DFT results

According to HSEsol, Cu2O [No. 96] has a calculated minimum vertical band gap of 1.118 eV. Experimentally, Cu2O (cuprite, Pn-3m) has a band gap of 2.17 eV.
At the HSE level, zircon-type YVO4 shows a calculated minimum vertical band gap of 4.442 eV. In the lab, it shows a band gap of 3.8 eV.
According to DD-r2SCANH, ordered Mo0.5W0.5O3 [No. 85] has a calculated minimum vertical band gap of 1.989 eV.
At the HSE06+D3 level, alpha-N [No. 205] (at 2 GPa) shows a calculated minimum vertical band gap of 9.203 eV. In the lab, N2 (Pa-3) shows an optical gap of 8.5 eV (film, 6 K, VUV absorption).
According to LC-ωPBE, ordered In0.25Al0.75P0.25As0.75 [No. 156] has a calculated minimum vertical band gap of 6.393 eV.
According to GGA-PBEsol, LuScGe2O7 [C2] has a calculated minimum vertical band gap of 3.994 eV.
According to GGA-PBEsol, Ag2TlPO4 [No. 121] has a calculated minimum vertical band gap of 1.823 eV.
According to PBEsol+SOC, KRhS2 [No. 164] has a calculated minimum vertical band gap of 1.120 eV.
According to HSE, ordered RbLiSe0.5Te0.5 [No. 99] has a calculated minimum vertical band gap of 3.120 eV.
According to GGA-PBEsol, Be3CdZn3Se7 [No. 160] has a calculated minimum vertical band gap of 1.268 eV.
At the DD-RSH-CAM level, Y2O2Te [No. 139] (at 5 GPa) shows a calculated minimum vertical band gap of 3.394 eV.
According to HSE06+D3(BJ), SbN [No. 12] has a calculated minimum vertical band gap of 2.518 eV.
At the vdW-DF-C09 level, LiSnP [No. 156] (remark: doubtful: the gap is so narrow that the bands may be crossed or inverted) shows a calculated minimum vertical band gap of 1.378 eV.
At the HSE level, InAl2P2Sb [No. 119] (at 8 GPa) shows a calculated minimum vertical band gap of 1.726 eV.
At the DD-r2SCANH level, GaAl2BP4 [No. 156] (+0.5% biaxial strain in the (0001) plane) shows a calculated minimum vertical band gap of 1.546 eV.
At the HSE06+D3(BJ) level, ZrSeS [P2/m] shows a calculated minimum vertical band gap of 1.398 eV.